Simulation summary

- NaLuTe2 [R-3m]: PBEsol me* 0.41 m_e
- Sc4PSe3 [Pm-3m, cubic]: LDA mean atomic volume 18.8 Å³ per atom
- chalcopyrite CuBS2, under uniaxial strain of -0.5% in the [110] direction: HISS calculated bandgap energy 3.26 eV [measured: CuBS2 (I-42d): optical gap 3.61 eV (at an unstated temperature, by diffuse reflectance, on a powder)]
- Ba2CaAl [P4/mmm]: OFR2 ΔEf -0.08 eV/atom
- BePbN2 [I-42d, tetragonal]: PBEsol ΔEf 0.05 eV/atom
- SrBi2TiO6 [R3, rhombohedral], P = 4 GPa: evGW@r2SCAN calculated bandgap energy 4.18 eV
- CdHgZn2Te4 [R3m]: SOGGA ΔEf -0.27 eV/atom
- CdI2-type hafnium diselenide: LDA mean atomic volume 23.1 Å³ per atom
- Si7C [P-4m2, tetragonal]: mBEEF mean atomic volume 17.2 Å³ per atom
- calcium fluorosilicate (CaSiF6) [R-3, rhombohedral]: r2SCAN+D3(BJ)-ATM static dielectric constant 4.8
- SnSi7 [R3], +1.5% biaxial strain in the (0001) plane: HSE06 strain energy per atom 4.539 meV per atom, mean in-plane stress σ∥ (positive = tensile) 2.407 GPa
- CsScS2 [P63/mmc, hexagonal]: TM me* 0.53 m_e
- Ba3MgO [Pm-3m], +2% biaxial strain in the (001) plane, other dimensions held: SOGGA near-Fermi-level density of states (DOS, window half-width ≈ 0.2 eV) 1.006 states/eV per atom, strain energy per atom 4.216 meV per atom, mean in-plane stress σ∥ (positive = tensile) 1.103 GPa
- AgSbS [C2/m]: SG4 (remark: doubtful: it relaxed to a cell whose proportions differ from the given one's by over 8%) ΔEf 0.02 eV/atom
- HfAuCl6 [P-1, triclinic]: r2SCAN (remark: doubtful: it includes the strain energy of another functional's geometry) ΔEf -1.37 eV/atom
- Al5Bi2AsSe3 [Pmm2, orthorhombic]: SevenNet-l3i5 (machine-learned potential) Hill shear modulus 11.32 GPa, E_VRH 29.93 GPa, highest zone-center phonon frequency of the computed cell 389.7 cm-1, mixing enthalpy with respect to Pmm2 Al5As3Se3 and Pmm2 Al5Bi3Se3 37.41 meV per atom, Poisson's ratio νH in the Hill approximation 0.322, longitudinal sound velocity vl (polycrystalline) 3.143 km/s
- V4AgCuC2 [P-6m2]: SCAN near-Fermi-level density of states (DOS, window half-width ≈ 0.2 eV) 0.697 states/eV per atom
- Ga2AlP2N [I-4m2, tetragonal]: PBEsol isotropic aggregate VS 3.766 km/s, Debye temperature derived from elastic moduli 486.0 K
- Zn3SSeTe [Imm2, orthorhombic]: PBEsol (remark: doubtful) mean electronic dielectric constant ε∞ 7.681, average κL at 300 K 11.30 W/mK, isotropic average of the lattice thermal conductivity tensor at 300 K in the absence of isotopic disorder 11.76 W/mK, long-wavelength index of refraction (isotropic average) 2.772
- MgPb3Sn2Te6 [C2/m, monoclinic], P = 2 GPa: r2SCAN+rVV10 calculated smallest valence-to-conduction band gap at the same k-point 0.690 eV
- Y6InGa2P3 [C2/m, monoclinic]: LDA (remark: doubtful: it includes the strain energy of another functional's geometry) ΔEf -1.07 eV/atom
- KGaAsH [P3m1, trigonal]: HSE06 calculated smallest valence-to-conduction band gap at the same k-point 1.935 eV
- VTiSi [P4/nmm, tetragonal]: WC near-Fermi-level density of states (DOS, window half-width ≈ 0.2 eV) 0.767 states/eV per atom
- SrHfV2O8 [C2/m, monoclinic]: PBEsol bulk modulus K 56 GPa
- Zr2HfNbSe8 [C2/m, monoclinic]: optB86b-vdW near-Fermi-level density of states (DOS, window half-width ≈ 0.4 eV) 0.358 states/eV per atom
- BaCuNiGa [R3m, rhombohedral]: r2SCAN near-Fermi-level density of states (DOS, window half-width ≈ 0.2 eV) 0.701 states/eV per atom, mean magnitude of the group velocity on the Fermi surface 4.195 10⁵ m/s, directionally averaged bare plasma frequency 4.438 eV, unscreened plasma energy in the basal plane 5.090 eV, Drude ħω_p (c-axis component) 2.695 eV, mean ρ0 × λ over crystal directions 12.93 10⁻¹⁶ Ω m²
- TaW2Mo5 [I4/mmm, tetragonal]: PET-OMat-S (machine-learned potential) lowest zone-center optical phonon frequency (negative if imaginary) 118.7 cm-1
- VMoSi4 [C2/m, monoclinic]: PBEsol longitudinal sound velocity vl (polycrystalline) 8.651 km/s, isotropic aggregate VS 5.378 km/s, Debye temperature derived from elastic moduli 752.5 K
- RhCu2In [I-4m2, tetragonal]: SCAN ΔEf -0.13 eV/atom
- FeNiPd7 [Fmm2]: r2SCAN calculated density 11.13 g cm⁻³, average nearest-neighbor distance 2.642 Å, lattice parameter along the a axis 3.873 Å, cell length b 11.36 Å, c-axis lattice parameter 11.65 Å, mean interatomic distance between iron and its 12 nearest neighbouring atoms 2.681 Å
- TlNaAg2Se2 [P-3m1, trigonal]: r2SCAN (remark: doubtful: the gap is so narrow that the bands may be inverted) mh* (harmonic average over directions) 0.613 m_e
- MgThBr6 [C2/m, monoclinic]: HSE06+D3(BJ) lowest zone-center optical phonon frequency (negative if imaginary) 40.82 cm-1